PET-MAD-S 1.6 (machine-learned potential) predicts that Ba5AuZn4 (P4/mmm, #123) has an average volume per atom of 33.2 Å³ per atom. HSE12s gives 1T-PdSe2 (P-3m1) (-2.4% uniaxial strain along [0001]) an average volume per atom of 19.8 Å³ per atom. Experimentally, unstrained PdSe2 (Pbca) has a volume of 21.20 Å³/atom (diffraction). PET-OMat-S (machine-learned potential) gives Ba2IrNiZn6 (R-3m, #166) (uniaxially strained by -2% along [1-100]) an average volume per atom of 22.2 Å³ per atom. BEEF-vdW predicts that InGa3N2As2 (R3m, #160) (P = 8 GPa) (remark: doubtful: the cell's symmetry or starting geometry may have kept it from a lower structure) has an average volume per atom of 17.3 Å³ per atom.